DFT results

GGA-PBE run on orthorhombic BaSrCoNiO5 in Pmmm, 2 GPa finished: computed band-gap energy = 0.00 eV
PBE0@PBE run on InGaTe2 in I222 (remark: doubtful: the step to a band edge, which was taken from another method's bands, may not hold here) finished: computed band-gap energy = 1.08 eV
HSE run on AlN in F-43m finished: computed band-gap energy = 4.57 eV; vs observed: band gap 5.34 eV (zincblende)
HSE06@PBE run on orthorhombic In2AlPAs2 in Imm2, [010]–[001] shear strain: +4.5% finished: computed band-gap energy = 1.21 eV
HSEsol run on orthorhombic BaBiO2Cl in Cmcm, (001) in-plane biaxial strain of +1% finished: computed band-gap energy = 4.39 eV; vs observed: unstrained BaBiO2Cl (Cmcm): band gap 3.71 eV (powder, UV-vis diffuse reflectance)
HSE run on zinc-blende AgI, (001) in-plane biaxial strain of -3% finished: computed band-gap energy = 2.46 eV; vs observed: unstrained AgI (zincblende, F-43m): band gap 2.8 eV
HSE06@PBE run on monoclinic Ge4SSe2Te in Pm finished: computed band-gap energy = 0.89 eV
HSE06@PBE run on HfGeSi2O8 in C2/m finished: computed band-gap energy = 5.20 eV
PBE+SOC run on tetragonal HfSnS4 in P-4m2, 6 GPa finished: computed band-gap energy = 0.00 eV
PBE0+D3(BJ)-ATM run on HfZrTi2S8 in Pm, -3.6% biaxial strain in the (001) plane (remark: doubtful: the step to a band edge, which was taken from another method's bands, may not hold here) finished: computed band-gap energy = 1.65 eV
SCAN run on cubic perovskite SrSnO3 finished: computed band-gap energy = 2.07 eV; vs observed: SrSnO3 (Pnma): band gap 4.0 eV (approximate value)
PBE0@PBE run on tetragonal K2SnCl6 in P4/mnc, +3% uniaxial strain along [001], other dimensions held finished: computed band-gap energy = 4.94 eV
r²SCAN run on rhombohedral Li2TaAsO6 in R3 finished: computed band-gap energy = 3.38 eV
AM05 run on ZrTiSn2S8 in C2/m, -3.6% biaxial strain in the (001) plane (remark: doubtful: the gap is so narrow that the bands may be crossed or inverted) finished: computed band-gap energy = 0.07 eV
LAK run on cubic Laves phase SrPd2 in Fd-3m finished: computed band-gap energy = 0.00 eV
GGA-PBE run on cubic Ba2MgIrO6 in Fm-3m (remark: not the ground state) finished: computed band-gap energy = 0.00 eV
r²SCAN run on rhombohedral InBP2 in R3m, (0001) in-plane biaxial strain of +1% finished: computed band-gap energy = 0.29 eV
HSE run on Sr2ZrTiO6 in I4/m, at 6 GPa finished: computed band-gap energy = 4.40 eV
PBE0+D3(BJ) run on tetragonal MgZn3O4 in P-4m2, ε_[110] = +4.5%, uniaxial finished: computed band-gap energy = 3.57 eV; vs observed: MgZn3O4 (alloy, P63mc): band gap 3.83 eV (film, optical absorption)
GGA-PBE run on trigonal ZrWMo2N4 in P-3m1, (0001) in-plane biaxial strain of +2.4% finished: computed band-gap energy = 0.00 eV
HSE run on orthorhombic Sn3GeSe4 in Imma finished: computed band-gap energy = 0.83 eV
HSE06@PBE run on sellaite (MgF2), (001) plane strained biaxially by +1%, remaining dimensions unchanged finished: computed band-gap energy = 9.22 eV; vs observed: unstrained MgF2 (P42/mnm): optical gap 11.8 eV (single crystal)
HSE run on wurtzite SiGe finished: computed band-gap energy = 1.00 eV; vs observed: Si0.5Ge0.5 (alloy, amorphous): optical gap 1.43 eV (film, hydrogenated a-Si,Ge:H, about 50 at.% Ge, magnetron sputtered, Tauc plot)
GW (G0W0 from PBE) run on trigonal GaAlAs2 in P3m1, (0001) in-plane biaxial strain of +2% finished: computed band-gap energy = 1.11 eV
GGA-PBEsol run on Ti3Hf2W3Si8 in Pmm2 finished: computed band-gap energy = 0.00 eV
r2SCAN+D3(BJ) run on MgSnSSe in R3m finished: computed band-gap energy = 0.65 eV
GGA-PBEsol run on Hf2ZrTiO8 in Pmm2, at 4.5 GPa finished: computed band-gap energy = 2.72 eV
HSE06@PBE run on tetragonal ZrO2, +2% [001] uniaxial strain, lateral dimensions fixed finished: computed band-gap energy = 6.16 eV; vs observed: unstrained ZrO2 (tetragonal, P42/nmc): band gap 5.8 eV
PBE+D3(BJ) run on trigonal Pb3C2Ge in P3m1 finished: computed band-gap energy = 0.00 eV
GGA-PBE run on quartz-type GeO2, +1.5% [11-20] uniaxial strain, lateral dimensions fixed finished: computed band-gap energy = 3.21 eV; vs observed: unstrained GeO2 (hexagonal, quartz type, P3121): band gap 6.6 eV
vdW-DF-cx run on HfCoNiSi2 in I-4m2, +1% uniaxial strain along [110] finished: computed band-gap energy = 0.00 eV
LDA (VWN) run on Fe2PCl, isolated sheet, uniaxial ε = +0.5% along the shortest lattice translation finished: computed band-gap energy = 0.00 eV